First-principles data

GaAs (gallium arsenide) (P4_2/mnm); evGW0@r²SCAN; theoretical band gap: 1.29 eV; vs measured: GaAs (F-43m): band gap = 1.42 eV (298 K, direct)
Ba2TiPdO6 (barium titanium palladium oxide) (Fm-3m), at the lattice parameters of Ba2ZrPdO6; DD-RSH-CAM; theoretical band gap: 2.06 eV
RuB2-type OsB2, biaxial ε_∥ = -1%, (001) plane; rMS-RPBEl; theoretical band gap: 0.00 eV; vs measured: unstrained OsB2 (orthorhombic, Pmmn): band gap = 0 eV (metallic, no gap)
MgLa2ZrO6 (R-3), on the lattice of MgLa2TiO6; SCAN; theoretical band gap: 4.98 eV
Lu2OSeF2 (R-3m), (11-20) in-plane biaxial strain of +2%, no out-of-plane cell relaxation; HSE12+SOC; theoretical band gap: 3.73 eV
FePb3SeTe3 (R3m); HSE06 (remark: not the ground state; doubtful: the run may have ended in a false, metastable or unconverged electronic or spin state); theoretical band gap: 0.00 eV
Ta3NbCr2 (P4/mmm), on the lattice of Ta3NbMo2; MS-PBEl; theoretical band gap: 0.00 eV
LuNbO4 (lutetium niobium oxide) (P4/nbm); WC; theoretical band gap: 3.47 eV
HfSeHI (Cm); rVV10; theoretical band gap: 1.69 eV
ordered Cd0.2Hg0.2Zn0.6S (R3m); TPSSh; theoretical band gap: 1.65 eV
Ta2O5 (tantalum oxide) (Cmmm); HSE06; theoretical band gap: 3.68 eV; vs measured: Ta2O5 (phase not stated): band gap = 4.0 eV (n-type)
ordered Cd0.75Hg0.25Te (Pmm2); HSE06; theoretical band gap: 1.06 eV; vs measured: Cd0.75Hg0.25Te (alloy, F-43m): optical gap = 1.03 eV (film, electrodeposited, annealed at 300 C, optical absorption)
HfSnO4 (I-4m2); HSE06; theoretical band gap: 4.90 eV
rhombohedral MoS2; LDA; theoretical band gap: 0.85 eV
B5Bi2As2Sb (R3m), biaxial ε_∥ = -1%, (0001) plane; r2SCAN; theoretical band gap: 0.44 eV
Hg5SSe4 (I-4m2), on the lattice of Cd5SSe4; HSE03; theoretical band gap: 0.00 eV
SbNO (Cc); r2SCAN; theoretical band gap: 1.77 eV
HfV2Si6 (C222); HISS; theoretical band gap: 0.00 eV
ordered In0.25Al0.75P0.25As0.75 (Pmm2); LDA; theoretical band gap: 1.17 eV
ordered LiIn0.5Ga0.5Se2 (I-4), +3% uniaxial strain parallel to [001]; r2SCAN; theoretical band gap: 2.37 eV
HfNi2Si2 (I4/mmm), -1% uniaxial strain along [001]; r2SCAN; theoretical band gap: 0.00 eV
SrC2-II (C2/c); evGW0@r²SCAN; theoretical band gap: 4.53 eV
ordered GaSe0.5S0.5 (P1); r²SCANh; theoretical band gap: 2.24 eV
BaAu2ZnGa intermetallic (I-4m2); PBEsol; theoretical band gap: 0.00 eV